Formula & Space group & System & Method & Calculated band gap [eV] & experiment \\
\hline
KAg3ZnC6N6 & P312 & on the lattice of KAg3CdC6N6 & WC & 2.83 & - \\
orthorhombic Ga$_2$SiSe & Fdd2, No. 43 & - & GGA-PBEsol & 0.92 & - \\
InSbTe2 & R-3m & - & HSE & 0.00 & - \\
orthorhombic KAlSTe & I2$_1$2$_1$2$_1$, No. 24 & - & HSE & 3.86 & - \\
tetragonal CaLaNi$_4$Ge$_4$ & P4/mmm, No. 123 & - & HSE & 0.00 & - \\
cubic BaVO$_3$ & - & - & DFT-LDA & 0.00 & - \\
tetragonal TiSiO$_4$ (titanium orthosilicate) & I4$_1$/a, No. 88 & +1.5% uniaxial deformation along [110] & HSE & 4.09 & - \\
Ni3Sn & P63/mmc & at 8 GPa & HSE & 0.00 & Ni3Sn (P63/mmc) at ambient pressure: band gap = 0 eV (metallic, no gap) \\
orthorhombic Zn$_3$N$_2$ (zinc nitride) & Fmmm, No. 69 & -1.2% uniaxial deformation along [001] & r²SCAN & 0.00 & Zn3N2 (cubic anti-bixbyite, Ia-3): optical gap = 1.32 eV (film, optical transmittance and reflectance) \\
PrPd2In & #225 & in the unit cell of PrAg2In & r²SCAN & 0.00 & - \\
CaLiGa3 & I-4m2 & -1.5% uniaxial strain along [100] & OFR2 & 0.00 & - \\
LuB2C2 & P4/mbm & +4.5% shear strain between [110] and [001] & WC & 0.00 & unstrained LuB2C2 (phase not stated): band gap = 0 eV (a metal, no gap) \\